First-principles data

Within r²SCAN, rhombohedral V3Cr2C2N3 [R3m, rhombohedral] is found to have a V/N of 9 A^3/atom.

Within HSE, tetragonal Pb2SnSTe2 [I4/mmm, tetragonal] (under an applied pressure of 1.5 GPa) is found to have a V/N of 31 A^3/atom.

Within MACE-MPA-0 (machine-learned potential), tetragonal Pt3AuZn4 [P4/mmm, tetragonal] (ε_[100] = +1.5%, uniaxial) is found to have a V/N of 15 A^3/atom.

HfZr6In [Amm2] (+1.6% uniaxial strain along [001]) was studied in PET-OMat-S (machine-learned potential), where its V/N equals 23 A^3/atom.

Within vdW-DF-C09, rhombohedral Sc2GeCl2 [R-3m, rhombohedral] is found to have a V/N of 22 A^3/atom.

Within GGA-PBEsol, Ni6BBi2 [Fm-3m] (-1% uniaxial strain along [110]) is found to have a V/N of 13 A^3/atom.

Within rev-vdW-DF2, V2Se3SH2 [Cm] is found to have a V/N of 15 A^3/atom.

Within MACE-MPA-0 (machine-learned potential), orthorhombic Ga2AlB2As5 [Imm2, orthorhombic] is found to have a V/N of 19 A^3/atom.

tetragonal PtPd2Cu9 [P4/mmm, tetragonal] (ε_[100] = -1%, uniaxial) was studied in GGA-PBEsol, where its V/N equals 12 A^3/atom.

Within r2SCAN+rVV10, monoclinic PtZrVTe6 [Cm, monoclinic] (remark: doubtful) is found to have a V/N of 28 A^3/atom.

Within r2SCAN+rVV10, LaTiNi [Pnma] is found to have a V/N of 20 A^3/atom.

Within r²SCAN, orthorhombic Li2Al [Cmcm, orthorhombic] is found to have a V/N of 17 A^3/atom.

Be2Mg3Se2Te3 [R3m] was studied in PET-OMat-S (machine-learned potential), where its V/N equals 27 A^3/atom.

Within DFT-LDA, SbSO [I4/mmm] (at 4 GPa) is found to have a V/N of 16 A^3/atom.

orthorhombic Ga3PAs2 [Immm, orthorhombic] was studied in r²SCAN, where its V/N equals 18 A^3/atom.

hexagonal Co3Ni [P-6m2, hexagonal] was studied in MEAM (force field), where its V/N equals 11 A^3/atom.

Within r2SCAN+D3(BJ), tetragonal O [P4_12_12, tetragonal] (under an applied pressure of 4 GPa) is found to have a V/N of 13 A^3/atom.

orthorhombic CoGeF4 [Pmn2_1, orthorhombic] was studied in CHGNet 0.3.0 (machine-learned potential) (remark: doubtful: it relaxed to a cell whose proportions differ from the given one's by over 8%), where its V/N equals 15 A^3/atom.

Within HSE06+D3, monoclinic InGaAlTe3 [Cm, monoclinic] (+2.4% (001) biaxial strain) is found to have a V/N of 34 A^3/atom.

Within MACE-MPA-0 (machine-learned potential), tetragonal Sc2FeIr2CoAl2 [P-4m2, tetragonal] is found to have a V/N of 15 A^3/atom.

Within PET-OMat-S (machine-learned potential), D019 Ti3In (+1% (0001) biaxial strain) is found to have a V/N of 18 A^3/atom.

Within PET-OMat-S (machine-learned potential), D022 VPt3 is found to have a V/N of 15 A^3/atom. Experimentally, VPt3 (I4/mmm) has a volume of 14.36 Å³/atom (diffraction).

C4H4O2 [P21] (at 0.5 GPa) was studied in HSE06+D3, where its V/N equals 10 A^3/atom. In experiments on C4H4O2 (P21) at ambient pressure, the volume is 10.77 Å³/atom (262 K, diffraction).

Within DFT-LDA, cubic CO2 [Fm-3m, cubic] is found to have a V/N of 7 A^3/atom. In experiments on CO2 (Pa-3), the volume is 14.82 Å³/atom (150 K, diffraction).